Computed values

[PET-MAD-S 1.6 (machine-learned potential)] trigonal WSeTe [P-3m1], Se(W)^{×} defect, pure-element reservoirs, 24-atom supercell (remark: doubtful: it includes the strain energy of another functional's geometry): formation energy E_f = 3.49 eV
[rVV10] rhombohedral GeBi2Te4 [R3m]: a-axis lattice constant = 4.423 Å, c = 42.32 Å, mass per unit volume = 6.956 g/cm3, average nearest-neighbor distance = 3.076 Å, average layer-to-layer distance = 14.11 Å [experiment: GeBi2Te4 (trigonal, R-3m): density = 7.512 g/cm³ (X-ray density)]
[PET-OMAD-S (machine-learned potential)] YSc2InN4 [I-4m2] (remark: without LO-TO splitting): maximum zone-center phonon frequency (no LO-TO splitting) = 514 cm-1
[r2SCAN meta-GGA] hexagonal Gd2O3 [P-3m1], (0001) face, 11.7-Å-thick slab: maximum site-projected spin moment = 6.752 μ_B
[DFT (PBE)] Ba2BiTaO6 [R-3], neutral Ta vacancy, 40-atom cell: average outward relaxation of the first-neighbor shell around the defect = 0.260 Å, maximum host-atom displacement Δr_max = 0.392 Å
[WC] orthorhombic Fe2PtPd [Pmmm], (110) face, 4.3-Å-thick slab: density of states within about 0.2 eV of the Fermi energy = 0.836 states/eV per atom, spin polarization near the Fermi level = -64.83 %, maximum site-projected spin moment = 3.071 μ_B
[HSE06@PBE] HInO2 [Pmn21], (100) surface, 4.9 Å film: calculated Eg (direct) = 3.144 eV [experiment: HInO2 (Pmn21): optical gap = 3.7 eV (at an unstated temperature, by diffuse reflectance, on a powder)]
[DFT (PBE)] cubic In3Sn [Fm-3m]: enthalpy of formation = 0.01 eV atom⁻¹
[PBE+D3(BJ)] NbMo2S3Se3 [Cm], sheet, 1 layer (remark: doubtful): work function φ = 5.42 eV
[BLYP] rhombohedral ordered Na0.5Li0.5NbO3 [R3], Li(i)^{×} defect, 40-atom simulation cell: calculated width of the largest electronic gap close to EF = 2.656 eV, calculated energy gap between occupied and unoccupied states = 0.000 eV
[HSE06@PBE] GaAl2NP2 [I-4m2], (100) surface, 3.7 Å film: ionisation energy = 5.63 eV
[DFT (PBEsol)] hexagonal ordered Si0.5Ge0.5 [P63/mmc]: a-axis lattice constant = 3.925 Å, c = 12.83 Å, mass per unit volume = 3.908 g/cm3, average nearest-neighbor distance = 2.373 Å, shortest distance between non-H atoms = 2.343 Å